## Zr3Au4Ge4 in Pm
DFT-HSE06 results
calculated fundamental gap including spin–orbit effects: 0.00 eV

## tetragonal Te$_{3}$Se in P4/mmm
r2SCAN+rVV10 results
density of states at the Fermi energy including spin-orbit interaction: 0.53 per eV per atom

## cubic intermetallic TiRhGa$_{3}$ in Pm-3m
DFT-r2SCAN results
d ln μ/d ln V of the magnetic moment μ: 3.14
bulk modulus: 140 GPa

## monoclinic Pb$_{8}$Zr$_{5}$Ti$_{3}$O$_{24}$ (lead zirconium titanium oxide) in Pm
DFT-r2SCAN results
3d-projected electron count per Ti site in the occupied bands: 2.0
occupied Ti 3d band centre relative to the VBM: -3.27 eV
2p-projected electron count per O site in the occupied bands: 4.9
occupied O 2p band centre relative to the VBM: -2.41 eV

## tetragonal Ni$_{5}$Ga$_{2}$Si (nickel gallium silicide) in I4/mmm
DFT-r2SCAN results
E$_{f}$: -0.34 eV atom⁻¹

## Ti4ZnAl11 in P4mm
DFT-r2SCAN results
resistivity–mean free path product along the worst axis: 48.3 ×10⁻¹⁶ Ω m²

## monoclinic Ru$_{5}$Si$_{3}$ (ruthenium silicide) in Cm
DFT-r2SCAN results
net spin moment: 0.02 μB/atom

## cubic Cs$_{2}$NaBiCl$_{6}$ (cesium sodium bismuth chloride) in Fm-3m
DFT-HSE06 results
calculated min. direct gap: 4.87 eV
calculated fundamental gap including spin–orbit effects: 3.72 eV
calculated direct gap E$_{g}$,dir with spin-orbit coupling included: 4.04 eV
expt.: optical gap 3.42 eV (UV-vis absorption)

## tetragonal intermetallic MgTiZn$_{6}$ in P4/mmm
DFT-r2SCAN results
imaginary dielectric function ε$_{2}$ (interband only) at 0.5 eV: 69
imaginary dielectric function ε$_{2}$ (interband only) at 0.75 eV: 42
imaginary dielectric function ε$_{2}$ (interband only) at 1 eV: 34
imaginary dielectric function ε$_{2}$ (interband only) at 1.25 eV: 33
imaginary dielectric function ε$_{2}$ (interband only) at 1.5 eV: 28
imaginary dielectric function ε$_{2}$ (interband only) at 2 eV: 24

## Sc4PdAgGa2 in R-3m
DFT-r2SCAN results
CIELAB lightness L*: 71
a*: 0.00
CIELAB b*: 4
C* value in CIELAB color space: 4

## cubic NbTiRaNaO$_{6}$ in F-43m
DFT-r2SCAN results
average partial charge on sodium by Bader partitioning: 0.91 e
average partial charge on radium by Bader partitioning: 1.62 e
average partial charge on titanium by Bader partitioning: 2.36 e
average partial charge on niobium by Bader partitioning: 2.83 e
average partial charge on oxygen by Bader partitioning: -1.29 e

## orthorhombic ZnTeO$_{3}$ in Pnma
DFT-r2SCAN results
atomic volume: 13.9 A^3/atom
expt.: ZnTeO3 (Pbca): volume 14.46 Å³/atom (diffraction)

## hexagonal KLiZnH$_{4}$ (potassium lithium zinc hydride) in P6$_{3}$
r2SCAN + SOC results
VB spin splitting: 12 meV
conduction-electron spin splitting: 1 meV

## monoclinic intermetallic La$_{3}$Mg$_{7}$Ga$_{4}$ in C2/m
DFT-r2SCAN results
mean La Bader volume: 26.5 Å3
mean Mg Bader volume: 11.7 Å3
mean Ga Bader volume: 43.3 Å3

## rhombohedral SrGeB$_{2}$O$_{6}$ in R-3
DFT-HSE06 results
calculated band gap E$_{g}$: 6.50 eV

## orthorhombic Ni$_{2}$Se (nickel selenide) in Cmcm
r2SCAN+rVV10 results
atomic volume: 15.3 A^3/atom

## triclinic Ti$_{5}$Cr$_{5}$La$_{8}$Ca$_{2}$O$_{30}$ in P-1
r2SCAN+U results
3d-projected electron count per Ti site in the occupied bands: 2.0
occupied Ti 3d band centre relative to the VBM: -4.84 eV
2p-projected electron count per O site in the occupied bands: 4.9
occupied O 2p band centre relative to the VBM: -5.13 eV

## monoclinic KTlZrTe$_{3}$ (potassium thallium zirconium telluride) in P2$_{1}$/m
r2SCAN+rVV10 results
K-site V$_{zz}$: 0.91 ×10²¹ V/m²
EFG asymmetry parameter η at the K site: 0.53
magnitude of C$_{Q}$(K): 1.33 MHz
maximum potassium nuclear quadrupole resonance (NQR) frequency: 0.696 MHz
Tl-site V$_{zz}$: -6.15 ×10²¹ V/m²
EFG asymmetry parameter η at the Tl site: 0.33

## rhombohedral KHF$_{2}$ in R-3m
DFT-r2SCAN results
electron DOS effective mass: 0.66 m₀
N$_{c}$ at 300 K: 1.3e+19 cm^-3
energy separation to the next conduction band: 4.14 eV
hole effective mass: 8.4 m₀
m*$_{DOS}$,h: 19 m₀
effective density of states for holes at T = 300 K: 2.1e+21 cm^-3

## monoclinic La$_{4}$As$_{2}$N$_{2}$Se in C2/m
r2SCAN+rVV10 results
real part of the dielectric function at 633 nm: 10
ε″(633 nm): 2.8

## tetragonal intermetallic Ag$_{12}$Zn$_{3}$Ga in P4/mmm
DFT-r2SCAN results
Ag 4d contribution to N(E$_{F}$) in states per eV per Ag atom: 0.044
Zn 3d contribution to N(E$_{F}$) in states per eV per Zn atom: 0.004
Ga 4s contribution to N(E$_{F}$) in states per eV per Ga atom: 0.095
Ga 4p contribution to N(E$_{F}$) in states per eV per Ga atom: 0.62

## Y4Ru2Cu in R-3m
DFT-r2SCAN results
CIELAB lightness L*: 79
a*: 0.00
CIELAB b*: 6
C* value in CIELAB color space: 6

## SrAlGeH in P3m1
DFT-r2SCAN results
Sr-site V$_{zz}$: 2.38 ×10²¹ V/m²
EFG asymmetry parameter η at the Sr site: 0.00
magnitude of C$_{Q}$(Sr): 17.6 MHz
maximum strontium nuclear quadrupole resonance (NQR) frequency: 2.93 MHz
Al-site V$_{zz}$: 1.38 ×10²¹ V/m²
EFG asymmetry parameter η at the Al site: 0.00

## cubic Tm$_{4}$Os$_{7}$Ge$_{6}$ (thulium osmium germanide) in Im-3m
DFT-r2SCAN results
remark: metallic, and in good metals electrons carry most of the heat
electronic thermal conductivity from the Wiedemann–Franz law at 300 K: 6.5 W/(m K)
B/G: 1.91
longitudinal sound velocity v$_{L}$: 4.69 km s⁻¹
transverse sound velocity: 2.60 km s⁻¹
average sound speed v$_{avg}$: 2.90 km s⁻¹
Debye characteristic temperature: 338 K
theoretical minimum κ$_{L}$: 0.84 W/(m K)